First-principles data

orthorhombic V$_4$MnRu (space group #65) was studied in r2SCAN with spin–orbit coupling, where its magnetic anisotropy constant equals 0.17 MJ/m³.
Sr2LaRuO6 (space group C2/m) was studied in r2SCAN with spin–orbit coupling, where its orbital moments (spins along [−0.12 1 0.03], Ru) equals -0.020 μB and its orbital moments (spins along [1 0.24 0.94], Ru) equals -0.017 μB.
Within HSE06 with spin–orbit coupling, electron carriers in orthorhombic ZnPdPt$_2$O$_6$ (space group #65) is found to have a Seebeck coefficient at 600 K (doping 1e+18 per cm³) of -755 μV/K, a Seebeck coefficient at 600 K (doping 1e+19 per cm³) of -557 μV/K, a Seebeck coefficient at 600 K (doping 1e+20 per cm³) of -360 μV/K and a Seebeck coefficient at 600 K (doping 1e+21 per cm³) of -178 μV/K.
monoclinic Ag$_2$HgSiSe$_2$S$_2$ (space group #5) was studied in r²SCAN, where its rms displacement at 298 K (Ag, a) equals 0.204 Å, its rms displacement at 298 K (Ag, b) equals 0.260 Å, its rms displacement at 298 K (Ag, c) equals 0.234 Å, its rms displacement at 298 K (Hg, a) equals 0.192 Å, its rms displacement at 298 K (Hg, b) equals 0.179 Å and its rms displacement at 298 K (Hg, c) equals 0.178 Å.
tetragonal FeCo$_7$ (space group #123) was studied in r2SCAN with spin–orbit coupling, where its orbital moments (spins along c, Fe) equals 0.056 μB and its orbital moments (spins along a, Fe) equals 0.057 μB.
tetragonal Ag$_2$AlBS$_4$ (space group #82) was studied in r²SCAN, where its rms displacement at 298 K (S, c) equals 0.109 Å and its rms displacement at 298 K (S, perpendicular to c) equals 0.095 Å.
orthorhombic Sc$_2$Co$_2$In (space group #65) was studied in r2SCAN with spin–orbit coupling, where its orbital moments (spins along b, Sc) equals -0.007 μB and its orbital moments (spins along c, Sc) equals -0.008 μB.
Within r2SCAN with spin–orbit coupling, CoIr3 (space group P-6m2) is found to have an orbital moments (spins along c, Co) of 0.099 μB and an orbital moments (spins along a, Co) of 0.072 μB.
Within r²SCAN, orthorhombic Zr$_3$Rh$_2$Ir (space group #65) is found to have a field gradient Vzz (Ir) of -1.20 ×10²¹ V/m², a field gradient's asymmetry (Ir) of 0.80, a quadrupole coupling size (Ir) of 23.7 MHz and a highest NQR line (Ir) of 13.1 MHz.
When ScNiSb (F-43m) is measured, the band gap is 0.38 eV (Arrhenius fit of resistivity). half-Heusler ScNiSb was studied in GW (G₀W₀@r2SCAN), where its calculated band gap equals 0.46 eV.
Within r²SCAN, orthorhombic tin tetraborate (space group #31) is found to have an ideal switching field upper bound of 89.8 MV/cm.
K2ScCrS4 (space group P2/m) was studied in r2SCAN with spin–orbit coupling, where its orbital moments (spins along [0.35 0 1], Cr) equals -0.018 μB and its orbital moments (spins along b, Cr) equals -0.017 μB.
tetragonal VMn$_2$Ga$_5$ (space group #139) was studied in r2SCAN with spin–orbit coupling, where its magnetic anisotropy constant equals -0.15 MJ/m³ and its magnetic anisotropy energy equals -0.035 meV per magnetic atom.
A tungsten atom occupying a niobium lattice site in triclinic Sc$_{11}$Nb$_3$O$_{24}$ (space group #1) (1a position (0.51, 0.32, 0.65), optimal growth conditions for forming this defect) was studied in r2SCAN with HSE06 band edges (remark: further charges may be stable), where its formation energy with Fermi level in mid gap equals -0.97 eV.
orthorhombic Ta$_2$FeCo (space group #38) was studied in r2SCAN with spin–orbit coupling, where its orbital moments (spins along a, Fe) equals 0.037 μB, its orbital moments (spins along b, Fe) equals 0.028 μB and its orbital moments (spins along b, Co) equals 0.040 μB.
orthorhombic HgZnS$_2$ (space group #31) was studied in r²SCAN, where its field gradient Vzz (Hg) equals -6.63 ×10²¹ V/m², its field gradient's asymmetry (Hg) equals 0.34, its quadrupole coupling size (Hg) equals 62.1 MHz and its highest NQR line (Hg) equals 31.6 MHz.